defect chalcopyrite zinc gallium selenide, applied [110]–[001] shear of +2.25% by PBE → effective mass of electrons 0.14 m_0
SrCaRu2O6 (Amm2) by PBEsol → average DOS within approximately ±0.2 eV of the Fermi level 0.640 states/eV per atom
NbCoB (P-62m, no. 189) by LDA (remark: doubtful) → largest local spin magnetic moment μ_spin 0.011 Bohr magnetons
CoPd (Cmmm, no. 65) by PBEsol → V/N 12.7 A^3/atom
HfZr2CN2 (Immm, no. 71) by PBEsol (remark: doubtful: it includes the strain energy of another functional's geometry) → ΔH_f -1.68 eV atom⁻¹
AlGa2N3 (P3m1) by LDA → computed VBM–CBM gap 2.47 eV; vs measured: AlGa2N3 (alloy, P63mc): band gap = 4.09 eV (film, photoluminescence peak)
cubic Laves phase Be2Cu, 9 GPa by r2SCAN → average DOS within approximately ±0.2 eV of the Fermi level 0.143 states/eV per atom
Sr3Ca3Au2Hg2 (Amm2, no. 38) by PBE (remark: doubtful: it includes the strain energy of another functional's geometry) → ΔH_f -0.56 eV atom⁻¹
GST124 (R3m, no. 160) by TPSS (remark: doubtful: it includes the strain energy of another functional's geometry) → E − E(I-4m2) -97.05 meV atom⁻¹
VO2(B) (C2/m), +2% biaxial strain in the (100) plane by PBE → lattice parameter along the a axis 11.72 Å, b-axis length 3.788 Å, c lattice constant 6.561 Å, mass density 3.955 g cm⁻³, nearest-neighbor distance averaged over all atoms 1.825 Å, min. O–1NN distance 1.690 Å; vs measured: VO2 (C2/m): a = 12.03, b = 3.69, c = 6.42 Å (powder, on the paper's own axes); unstrained VO2 (VO2(B), C2/m): density = 4.05 g/cm³
Ru2Pt (C2/m), +6.75% shear strain between [001] and [010] by MACE-MPA-0 (machine-learned potential) → E_strain 32.95 meV atom⁻¹, σ_shear 10.62 GPa
In3Al2As2Sb3 (Imm2, no. 44) by PBE → lattice parameter along the a axis 4.443 Å, b-axis length 4.445 Å, c lattice constant 31.30 Å, mass density 4.908 g cm⁻³, nearest-neighbor distance averaged over all atoms 2.680 Å
Zr2SiAs (Pmn2_1, no. 31) by TPSS → average DOS within approximately ±0.2 eV of the Fermi level 0.430 states/eV per atom
CaNbO2S (P4/mmm, no. 123) by LDA → C33 240.7 GPa, C44 17.75 GPa, ν_H 0.331
ordered Sn0.5Si0.5O2 (C2, no. 5) by PBEsol → ΔH_f -2.10 eV atom⁻¹
Föppl-structure lithium peroxide, uniaxially strained by +0.5% along [11-20] by PBEsol → mean lateral strain ε_lat -0.089 %
Cu3Sc2AlO6 (C2/m, no. 12) by SevenNet-0 (machine-learned potential) → bulk modulus B_0 139 GPa
ordered In0.5Ga1.5O3 (Cm, no. 8), 3 GPa by LDA → effective mass of electrons 0.21 m_0
Al3PAs2 (P3m1, no. 156), applied [11-20]–[0001] shear of +3% by PBE+D3 → effective mass of electrons 0.33 m_0
TiSiN2O (Cc, no. 9), +1.2% equibiaxial strain in (010) by PBEsol → E_strain 1.967 meV atom⁻¹, average in-plane stress (σ_xx + σ_yy)/2 (tensile > 0) 2.118 GPa
In2AlAsSb2 (P3m1, no. 156), 2 GPa by SevenNet-l3i5+D3(BJ) (machine-learned potential) → lowest optical phonon frequency at Γ (imaginary shown as negative) 22.45 1/cm
Sn2Si3C4Ge (P3m1, no. 156), -0.75% equibiaxial strain in (0001) by rev-vdW-DF2 → lattice parameter along the a axis 3.144 Å, c lattice constant 16.82 Å, mass density 5.101 g cm⁻³, nearest-neighbor distance averaged over all atoms 2.038 Å, min. Si–1NN distance 1.856 Å, longest Si–X distance (X = first-shell neighbor) 1.919 Å
PbGe3 (P-4m2, no. 115) by PET-OMat-S (machine-learned potential) → lowest optical phonon frequency at Γ (imaginary shown as negative) 42.95 1/cm
wurtzite GaN (P63mc), -1.5% biaxial strain in the (0001) plane by GFN1-xTB (tight binding) → E_strain 4.035 meV atom⁻¹, average in-plane stress (σ_xx + σ_yy)/2 (tensile > 0) -3.373 GPa